Within r2SCAN meta-GGA, Ba₂Pd₄Ga₃Sn (space group P4̄m2) is found to have a hyperbolic bandwidth of 0.00 eV and an avg. Im ε_inter for λ from 800 to 2500 nm of 40. Within r2SCAN meta-GGA, La₃Au₈In₃ (space group Immm) is found to have a number of 5d electrons per lanthanum atom in filled states of 2.1, a La 5d-band center vs. EF (occupied states) of -2.77 eV, a number of 4f electrons per lanthanum atom in filled states of 0.2, a La 4f-band center vs. EF (occupied states) of -2.10 eV, a number of 5d electrons per gold atom in filled states of 9.6 and an Au 5d-band center vs. EF (occupied states) of -4.71 eV. Ba₂CdZnO₂Se₂ (space group P3m1) was studied in r2SCAN meta-GGA, where its volume equals 24.3 Å^3/atom. Within r2SCAN meta-GGA, CaIrB (space group P-6m2) is found to have a volume of 16.8 Å^3/atom. Cs₂VSeS₂ (space group C2/m) was studied in r2SCAN+rVV10, where its calculated band gap equals 0.90 eV. Within r2SCAN+SOC, SrSbS₃ (space group C2/m) is found to have a valence-band spin splitting of 0.00 meV, a valence-band spin-splitting coefficient α of 0.00 eV Å, a spin splitting ΔCB of 0.00 meV and a spin-splitting strength α in the conduction band of 0.00 eV Å. Within r2SCAN meta-GGA, BaPd₅Bi₂ (space group Immm) is found to have a Ba 5d PDOS at EF (states/eV/Ba atom) of 0.44, a Pd 4d PDOS at EF (states/eV/Pd atom) of 0.32, a Bi 6s PDOS at EF (states/eV/Bi atom) of 0.055 and a Bi 6p PDOS at EF (states/eV/Bi atom) of 0.60. C32H22As2N4O2 (space group P-1) was studied in r2SCAN+rVV10 shifted to the HSE06 gap, where its direct-transition absorption onset at α = 1 × 10⁴ cm⁻¹ equals 4.19 eV, its calculated absorption onset relative to the band gap equals 0.27 eV, its direct-transition absorption onset at α = 10 × 10⁴ cm⁻¹ equals 4.56 eV, its coefficient of direct absorption for 589 nm light equals 0.00 per μm and its ideal solar cell efficiency for a 0.5 μm thick absorber with direct absorption only equals 0.0 %. CdSe (space group P6₃/m) was studied in r2SCAN+rVV10, where its volume equals 34.8 Å^3/atom. When CdSe (P63mc) is measured, the volume is 28.05 Å³/atom (diffraction). Cu₂FeInS₄ (space group I4̄2m) was studied in r2SCAN meta-GGA, where its number of 3d electrons per copper atom in filled states equals 9.7, its VBM-referenced center of mass of the occupied Cu 3d partial DOS equals -1.93 eV, its number of 3d electrons per iron atom in filled states equals 6.2, its VBM-referenced center of mass of the occupied Fe 3d partial DOS equals -4.21 eV, its number of 5s electrons per indium atom in filled states equals 1.0 and its VBM-referenced center of mass of the occupied In 5s partial DOS equals -7.23 eV. Within r2SCAN meta-GGA, VNi₃ (space group Pmmn) (remark: metallic, and in good metals electrons carry most of the heat) is found to have a Pugh's ductility index (B/G) of 2.66, a longitudinal sound velocity of 6.44 km s⁻¹, a sound velocity vT (shear mode) of 3.22 km s⁻¹, a Debye sound velocity vD of 3.61 km s⁻¹, a T_Debye of 486 K and a glass limit of κ_lat of 1.5 W m-1 K-1. Within r2SCAN+rVV10, wurtzite HgSe (space group P6₃mc) is found to have a B0 of 53 GPa. In experiments on HgSe (F-43m), the bulk modulus is 53.8 GPa.